Calculated properties

Within PBEsol, Cu2 Hf1 Zr3 in No. 99 is found to have a B<sub>0</sub> of 122 GPa.
C4 Hf1 Nb2 Ta1 in No. 47 was studied in HSE06, where its mean density of states in a window of roughly ±0.2 eV centred on E<sub>F</sub> equals 0.284 states/eV per atom.
Within r2SCAN, Cd1 Hg1 Se1 Te1 in No. 8 is found to have a mean Cd-site bond distance (CN = 4) of 2.737 Å.
Fe2 In1 Re1 in No. 225 was studied in r2SCAN (remark: doubtful), where its C11 equals 112.2 GPa, its C12 equals 187.3 GPa and its C44 equals 9.21 GPa.
MoP in P-6m2 (+1% biaxial strain in the (11-20) plane) was studied in r2SCAN (remark: without LO-TO splitting), where its ω<sub>max</sub>(Γ) equals 402 cm-1. When unstrained MoP (P-6m2) is measured, the highest zone-centre phonon is 409 cm⁻¹ (single crystal, Raman at room temperature).
S2 Se3 Te1 Zr3 in No. 1 was studied in rVV10 (remark: doubtful: the gap is so narrow that the bands may be inverted), where its CBM effective mass equals 0.50 mₑ.
Within MACE-MPA-0 (machine-learned potential), Hg4 S4 Se1 Zn1 in No. 160 is found to have a polycrystalline shear modulus in the Voigt-Reuss-Hill approximation of 16.29 GPa, a Hill-averaged Young's modulus of 44.07 GPa, a C11 of 75.84 GPa, a C12 of 37.21 GPa, a C13 of 33.42 GPa and a C33 of 88.70 GPa.
Cu1 K3 O2 in No. 72 was studied in r2SCAN+D3(BJ) (remark: doubtful), where its directional harmonic mean hole mass ⟨1/m<sub>h</sub>*⟩⁻¹ equals 7.417 mₑ.
Within LDA, Cd1 Mg1 S1 Te1 in No. 25 (-1.5% biaxial strain in the (100) plane) is found to have an E<sub>strain</sub> of 3.082 meV atom⁻¹ and a mean in-plane stress (negative in compression) of -1.131 GPa.
Hf3TiC2N2 in Pmm2 was studied in r2SCAN, where its mean density of states in a window of roughly ±0.2 eV centred on E<sub>F</sub> equals 0.212 states/eV per atom.
t-ZrO<sub>2</sub> (at 15 GPa) was studied in PBEsol (remark: without LO-TO splitting), where its ω<sub>max</sub>(Γ) equals 705 cm-1. Measurements on ZrO2 (tetragonal, P42/nmc) at ambient pressure find a highest zone-centre phonon of 648 cm⁻¹ (powder, Raman spectroscopy).
Within PET-MAD-S 1.6 (machine-learned potential), C2 Si1 Ti1 in No. 31 is found to have a softest optical mode frequency at q = 0 (negative if unstable) of 198.2 cm-1.
Within PBEsol, BiAsO4 in I41/a (-0.5% biaxial strain in the (110) plane) is found to have a calculated smallest direct gap of 3.026 eV.
Within PET-MAD-S 1.6 (machine-learned potential), Ba2 Bi1 Na2 Sb1 in No. 115 is found to have a formation energy per atom of -1.0 eV atom⁻¹.
Within rVV10, Co2Ni3Ag in P4/mmm (+0.75% biaxial strain in the (001) plane) is found to have a mean density of states in a window of roughly ±0.2 eV centred on E<sub>F</sub> of 1.121 states/eV per atom, a spin polarisation of the electronic states near the Fermi level of -73.03 % and a highest spin moment of any atom of 1.717 Bohr magnetons.
Mg1 O1 Y3 in No. 221 was studied in PBEsol, where its mean atomic volume equals 22 Å3/atom.
Within PBEsol, Pt2CuIn in I4/mmm is found to have a bulk resistivity at room temperature of 4 uOhm cm.
Within LDA (VWN), Z-phase TaCrN is found to have a mean density of states in a window of roughly ±0.2 eV centred on E<sub>F</sub> of 0.349 states/eV per atom.
Be1 Pb4 S1 Se4 in No. 160 was studied in HSE06, where its CBM effective mass equals 0.70 mₑ.
Hg1 Mg1 O2 in No. 166 was studied in LAK, where its CBM effective mass equals 0.47 mₑ.
Within r2SCAN, Cd1 Cs2 F6 Na1 in No. 225 (remark: without LO-TO splitting) is found to have an ω<sub>max</sub>(Γ) of 396 cm-1.
Within PBEsol, Bi1 Hg1 O1 S1 in No. 5 is found to have a directional harmonic mean hole mass ⟨1/m<sub>h</sub>*⟩⁻¹ of 1.067 mₑ, a polycrystalline shear modulus in the Voigt-Reuss-Hill approximation of 19.96 GPa, a Hill-averaged Young's modulus of 50.98 GPa, an isotropic Poisson ratio (VRH) of 0.277 and a longitudinal acoustic velocity (polycrystalline average) of 2.662 km s⁻¹.
Within r2SCAN, LiNbO3-type MgSiO<sub>3</sub> is found to have a directional harmonic mean hole mass ⟨1/m<sub>h</sub>*⟩⁻¹ of 1.786 mₑ, a polycrystalline shear modulus in the Voigt-Reuss-Hill approximation of 157.8 GPa, a Hill-averaged Young's modulus of 389.9 GPa, a C11 of 503.5 GPa and a C12 of 166.2 GPa. Experiment gives MgSiO3 (bridgmanite, Pnma) a shear modulus of 184.2 GPa. Experiment gives MgSiO3 (phase not stated) a Young's modulus of 90 GPa (ceramic).
Within PBEsol, Au3 K1 Na2 P1 Sb1 in No. 160 (+0.8% biaxial strain in the (0001) plane) is found to have an E<sub>strain</sub> of 0.531 meV atom⁻¹ and a mean in-plane stress (negative in compression) of 0.441 GPa.
Ga1 In1 Ti6 in No. 187 was studied in MS2, where its calculated band gap E<sub>g</sub> equals 0.0 eV.
Within LDA, Ba2 Bi1 K1 O1 in No. 123 (on the lattice of KBa2SbO) (remark: doubtful: the gap is so narrow that the bands may be crossed or inverted) is found to have a calculated band gap E<sub>g</sub> of 0.1 eV.
Cu2 Ge2 La1 Mg1 in No. 164 was studied in PBEsol, where its formation energy per atom equals -0.5 eV atom⁻¹.
Li2 Mg1 Se4 Sn1 in No. 10 was studied in r2SCAN, where its lattice constant a equals 6.701 Å, its b-axis length equals 3.887 Å, its c lattice constant equals 6.822 Å, its mass per unit volume equals 4.672 g/cm³, its mean nearest-neighbor separation equals 2.706 Å and its interaxial angle β in the conventional cell equals 109.0 degrees. Experimentally, Li2 Mg1 Se4 Sn1 (orthorhombic) has a density of 3.867 g/cm³ (calculated from X-ray cell).
Si1 Ti1 in No. 123 was studied in rev-vdW-DF2, where its softest optical mode frequency at q = 0 (negative if unstable) equals 210.5 cm-1.
Within r2SCAN, V2CrMo2 in I4mm is found to have a calculated band gap E<sub>g</sub> of 0.0 eV.
Within rev-vdW-DF2, As4 Zr3 in No. 220 is found to have a mean density of states in a window of roughly ±0.4 eV centred on E<sub>F</sub> of 0.269 states/eV per atom.
Within PBEsol, D022 VPt<sub>3</sub> (+1.5% uniaxial strain along [110]) is found to have a softest optical mode frequency at q = 0 (negative if unstable) of 115.2 cm-1.